Computed values

compound & symmetry & case & functional & remark & result & experimental value \\
\hline
AuInNi$_{3}$ & C2/m, No. 12 & - & r2SCAN & doubtful: it includes the strain energy of another functional's geometry & energy of formation 0.07 eV per atom & - \\
AlRh$_{2}$Ti (100) & I4/mmm, No. 139 & 4.1 Å thin film & r²SCAN+rVV10 & - & density of states within about 0.2 eV of the Fermi level 0.743 states/eV per atom & - \\
TaSi2C3 & Cmc21 & - & PBEsol & - & density of states within about 0.4 eV of the Fermi level 0.264 states/eV per atom & - \\
monoclinic Ag2In2STe2Se & C2 & - & TM & doubtful: this method may have relaxed the cell to another structure than the given one & volume 28.4 Å³ per atom & - \\
MgPdGa & P-6m2 & neutral Ga-on-Pd antisite, 36-atom cell & r2SCAN & - & mean outward shift of the defect site's first shell of neighbours 0.018 Å; largest shift of a host atom 0.113 Å & - \\
In$_{3}$MoZr$_{4}$ & P4/mmm, No. 123 & neutral missing indium atom ($\mathrm{v_{In}}$) (12-fold site), supercell of 32 atoms & HSE12s & - & density of states within about 0.4 eV of the Fermi level 0.500 states/eV per atom & - \\
Ga$_{4}$Mn$_{2}$Sc (101) & I4/mmm, No. 139 & 11.9 Å thin film & PBEsol & - & surface energy 1.46 J/m² & - \\
Al$_{2}$Ni$_{3}$ & Fdd2, No. 43 & cobalt on the nickel site ($\mathrm{Co_{Ni}}$) (site 1 of 2), on 1 of 18 sublattice sites & r2SCAN & - & lattice constant a 8.425 Å; lattice constant b 11.91 Å; lattice constant c 4.598 Å; mean distance from the doped site to its 12 nearest neighbours 2.548 Å; change in volume per atom -0.071 % & - \\
Ni$_{4}$Pt$_{5}$ & C2/m, No. 12 & - & vdW-DF & - & density of states within about 0.2 eV of the Fermi level 1.563 states/eV per atom; spin polarisation near the Fermi level -47.86 %; largest spin moment on one atom 0.718 μB & - \\
MoRh$_{2}$Ti$_{3}$ & P$\bar{3}$m1, No. 164 & - & GAM & - & density of states within about 0.4 eV of the Fermi level 0.554 states/eV per atom & - \\
LaSi$_{3}$Ta & - & slab cut parallel to the (11$\bar{2}$0) plane, ≈9-Å-thick layer with the outermost Si substituted by Sn, indices in the ordered crystal's lattice basis & r2SCAN & - & density of states within about 0.2 eV of the Fermi level 0.529 states/eV per atom & - \\
CuCNS & P63mc & Te substituting for S, 1 in 8 & LDA & doubtful: it includes the strain energy of another functional's geometry & substitution energy 1.62 eV & - \\
BaIn$_{2}$Te$_{4}$ (101) & P4/nbm, No. 125 & 5.4 Å thin film & vdW-DF3-opt2 & - & theoretical band gap 1.56 eV & - \\
Ti2CF2 & P-3m1 & sheet, 3 layers & r2SCAN & - & theoretical band gap 0.00 eV & - \\
Mo$_{2}$Nb$_{2}$S$_{10}$W & Cm, No. 8 & two-dimensional structure, 2L & HSEsol & - & work function 6.21 eV & - \\
Ge$_{2}$SnTe$_{3}$ & P3m1, No. 156 & antimony on the tellurium site ($\mathrm{Sb_{Te}}$) (site 3 of 3), Sb doping level: 16.7% & r²SCAN+rVV10 & - & theoretical gap between filled and empty levels 0.000 eV & - \\
AlCu$_{2}$Y$_{3}$ (110) & P4/mmm, No. 123 & 4.9 Å thin film & r2SCAN & - & mean distance to the nearest neighbour 2.784 Å; distance between the film's outermost nuclei 2.804 Å; shortest distance between two atoms 2.733 Å & - \\
Ag$_{3}$Hf$_{2}$Ni & P4mm, No. 99 & - & PBEsol & - & net moment 0.03 μB per atom & - \\
As$_{2}$CoMo (10$\bar{1}$0) & P6$_{3}$/mmc, No. 194 & 8.9 Å thin film & r²SCAN+rVV10 & - & theoretical band gap 0.00 eV & - \\
SrNb2V2O11 & Cm & - & HSE06 & - & theoretical widest gap near the Fermi level 3.739 eV; theoretical gap between filled and empty levels 3.739 eV & band gap 2.01 eV (powder, UV-vis diffuse reflectance) \\
As$_{3}$Ga$_{8}$P$_{5}$ & P3m1, No. 156 & neutral phosphorus-on-gallium antisite ($\mathrm{P_{Ga}}$) (site 3 of 8), supercell of 48 atoms & DD-PBE0 & doubtful & theoretical widest gap near the Fermi level 0.573 eV & - \\
PdSn & P6$_{3}$/mmc, No. 194 & - & r2SCAN & - & density of states within about 0.2 eV of the Fermi level 0.448 states/eV per atom; mean Fermi velocity 8.564 10⁵ m/s & - \\
Co$_{3}$Ni$_{4}$W & I4/mmm, No. 139 & neutral missing tungsten atom ($\mathrm{v_{W}}$), supercell of 32 atoms & optPBE-vdW & - & density of states within about 0.4 eV of the Fermi level 1.218 states/eV per atom; spin polarisation near the Fermi level -42.30 %; net spin moment of the cell 20.06 μB; largest spin moment on one atom 1.697 μB & - \\
MoTaV & Imma, No. 74 & - & PBEsol & - & longitudinal speed of sound in a polycrystal 5.490 km/s; transverse speed of sound in a polycrystal 2.733 km/s; elastic Debye temperature 365.3 K & - \\
Mg2Ag2In & P4/mbm & Zn substituting for In, 1 in 6 & r²SCAN+D3(BJ)-ATM & doubtful & density of states within about 0.4 eV of the Fermi level 0.245 states/eV per atom & - \\
IrTiZn$_{2}$ (110) & F$\bar{4}$3m, No. 216 & 10.8 Å thin film & r2SCAN & doubtful: the cell's symmetry or starting geometry may have kept it from a lower structure & density of states within about 0.2 eV of the Fermi level 0.664 states/eV per atom & - \\
F$_{3}$PdTl & Pm$\bar{3}$m, No. 221 & neutral native fluorine interstitial ($\mathrm{F_{i}}$), supercell of 40 atoms & LDA & - & density of states within about 0.4 eV of the Fermi level 0.304 states/eV per atom & - \\
CMo$_{2}$ & P$\bar{3}$1m, No. 162 & gold on the molybdenum site ($\mathrm{Au_{Mo}}$), on 1 of 18 sublattice sites & PBEsol & doubtful & substitution energy 2.57 eV & - \\
F$_{4}$NbOTl & C2, No. 5 & germanium on the niobium site ($\mathrm{Ge_{Nb}}$), on 1 of 4 sublattice sites & DD-RSH-CAM & doubtful & theoretical widest gap near the Fermi level 5.651 eV & - \\
NZn$_{3}$Zr$_{3}$ & Fd$\bar{3}$m, No. 227 & tin on the zinc site ($\mathrm{Sn_{Zn}}$) (6-fold site), on 1 of 12 sublattice sites & r2SCAN & - & lattice constant a 12.16 Å; mean distance from the doped site to its 6 nearest neighbours 2.739 Å; change in volume per atom 1.958 % & - \\
CrHfN$_{4}$VZr & Pmm2, No. 25 & - & HISS & - & volume 10.6 Å³ per atom & - \\
davemaoite (CaO$_{3}$Si) & Pm$\bar{3}$m, No. 221 & rhodium on the calcium site ($\mathrm{Rh_{Ca}}$), on 1 of 8 sublattice sites & optB88-vdW & - & net spin moment of the cell 3 μB; largest spin moment on one atom 2.248 μB & - \\